Computed values

Q: What does GW (G₀W₀@LDA) give for TiO$_{2}$ (space group No. 137) (at the lattice parameters of ZrO$_{2}$)?
A: The computed lowest direct bandgap is 3.102 eV.
When unstrained TiO2 (anatase, I41/amd) is measured, the smallest direct gap is 3.5 eV.

Task: estimate the PBEsol result for a sheet of TbLaTe6 (+1.6% biaxial strain in its plane).
Answer: E$_{vac}$ − E$_{F}$ 5.08 eV

Task: estimate the PBEsol result for GaAlAu (space group No. 216).
Answer: formation energy per atom -0.35 eV atom⁻¹

Task: estimate the GFN1-xTB (tight binding) result for Al$_{4}$P$_{2}$AsSb (space group No. 25).
Answer: VRH shear modulus G 28.23 GPa and modulus of elasticity (Hill average) 74.53 GPa

Q: What does PBEsol give for Mg$_{3}$SbH$_{3}$ (space group No. 221)?
A: The reciprocal of the direction-averaged inverse hole effective mass is 0.564 m₀, the VRH shear modulus G is 25.44 GPa, the modulus of elasticity (Hill average) is 62.92 GPa, the c$_{11}$ is 88.86 GPa and the c$_{12}$ is 15.27 GPa.

Task: estimate the r2SCAN result for FeHf2NbO8 (space group Cmm2).
Answer: maximum local spin moment 4.143 μB

Task: estimate the PBEsol result for B2 AlPd (space group No. 221) (under biaxial strain of -0.5% in the (110) plane).
Answer: density of states within about 0.2 eV of the Fermi energy 0.309 states/eV per atom, avg. Fermi velocity v$_{F}$ 10.64 10⁵ m/s, energy relative to the unstrained structure 0.580 meV per atom and ⟨σ$_{∥}$⟩ (tension positive) -1.361 GPa

Task: estimate the PBE result for Hf$_{2}$WSiO$_{8}$ (space group No. 44) (remark: doubtful: it includes the strain energy of another functional's geometry).
Answer: formation energy per atom -2.69 eV atom⁻¹

Task: estimate the vdW-DF-cx result for SnZn$_{4}$GeSi$_{2}$N$_{8}$ (space group No. 1).
Answer: volume 11.5 Å^3/atom

Task: estimate the PBE result for CaLa4CdSe8 (space group I-4) (remark: doubtful).
Answer: reciprocal of the direction-averaged inverse hole effective mass 0.421 m₀

Task: estimate the LDA result for HfZr$_{2}$Pb$_{3}$O$_{9}$ (space group No. 38) (remark: doubtful: it includes the strain energy of another functional's geometry).
Answer: formation energy per atom -2.78 eV atom⁻¹

Task: estimate the PBEsol result for a free-standing 2D crystal of MoTiTe$_{4}$ (uniaxial strain of -1% parallel to the shortest primitive vector).
Answer: lattice parameter a 3.246 Å, lattice constant b 6.439 Å, ⟨d$_{NN}$⟩ 2.730 Å, thickness d from the bottommost to the topmost atom 4.200 Å, shortest Ti–neighbor distance in the first coordination shell 2.718 Å and largest Ti–ligand distance in the first coordination shell 3.246 Å

Q: What does PBEsol give for CuPt-ordered AlGaAs$_{2}$ (+1.2% [0001] uniaxial strain)?
A: The computed energy gap is 0.77 eV.

Q: What does r2SCAN+D3(BJ)-ATM give for TaC (space group No. 194)?
A: The formation energy per atom is -0.58 eV atom⁻¹.
Experimentally, TaC (Fm-3m) has a formation enthalpy of -146.5 kJ/mol (298 K).

Task: estimate the WC result for a sheet of InSbSeTe2 (on the lattice of BiSbSeTe2) (remark: doubtful).
Answer: conduction band minimum below the vacuum level 4.89 eV

Q: What does PBE0@PBE give for ilmenite CdSnO3 (space group R-3)?
A: The computed lowest direct bandgap is 3.489 eV.
In experiments on it, the band gap is 3.07 eV (ilmenite).

Task: estimate the PET-OMAD-S (machine-learned potential) result for zinc-blende ZnS (space group No. 216) (under biaxial strain of +1% in the (001) plane).
Answer: volume 19.4 Å^3/atom
Experiment gives unstrained ZnS (F-43m) a volume of 20.51 Å³/atom (diffraction).

Q: What does HSE03 give for Y2GaAl3N6 (space group P3m1) (on the lattice of Sc2GaAl3N6)?
A: The computed lowest direct bandgap is 1.747 eV.

Task: estimate the r2SCAN result for GaCuAsCl (space group No. 9).
Answer: computed lowest direct bandgap 0.606 eV

Q: What does PET-MAD-S 1.6 (machine-learned potential) give for WRuC$_{2}$ (space group No. 156)?
A: The c$_{44}$ is 2.24 GPa and the Voigt-Reuss-Hill Poisson ratio ν$_{VRH}$ is 0.469.

Task: estimate the LDA result for SbVSe4 (space group P-6m2).
Answer: magnetic moment 0.14 μB/atom

Q: What does LDA give for rock-salt InN (space group No. 225) (remark: doubtful)?
A: The density of states within about 0.2 eV of the Fermi energy is 0.031 states/eV per atom.

Q: What does PBEsol give for Mo$_{3}$W (space group No. 123) (under biaxial strain of +1.5% in the (001) plane)?
A: The strain perpendicular to the (001) plane is -1.054 %.

Q: What does PBE give for Pb2HfTiO6 (space group I4/m)?
A: The computed lowest direct bandgap is 2.341 eV.

Q: What does PBE give for LuLaO$_{3}$ (space group No. 156)?
A: The volume is 14.7 Å^3/atom.

Q: What does revPBE give for Li$_{4}$Cl$_{3}$Br (space group No. 65)?
A: The lowest optical phonon frequency at Γ (imaginary shown as negative) is 73.77 cm⁻¹.

Q: What does PBE give for alpha′-Ag3In (space group Pm-3m) (+1% uniaxial strain along [001])?
A: The avg. Fermi velocity v$_{F}$ is 11.78 10⁵ m/s.

Q: What does PBEsol give for TiWC2 (space group Pmm2)?
A: The K$_{0}$ is 293 GPa.

Q: What does PBE+D3(BJ) give for Al$_{4}$Te$_{2}$SeS (space group No. 156) (P = 2 GPa)?
A: The volume is 25.1 Å^3/atom.

Task: estimate the PBE result for NbTaO$_{5}$ (space group No. 11).
Answer: lattice parameter a 3.869 Å, lattice constant b 7.763 Å, cell length c 6.840 Å, calculated density 5.949 g/cm³, ⟨d$_{NN}$⟩ 1.936 Å and β angle of the conventional unit cell 105.9 degrees

Task: estimate the MACE-MPA-0 (machine-learned potential) result for HfGeO$_{4}$ (space group No. 113).
Answer: volume 11.1 Å^3/atom
Measurements on HfGeO4 (I41/a) find a volume of 10.34 Å³/atom (diffraction).

Q: What does HSEsol give for Cu3TeS3Cl (space group R3m) (+0.5% biaxial strain in the (11-20) plane)?
A: The computed lowest direct bandgap is 1.926 eV.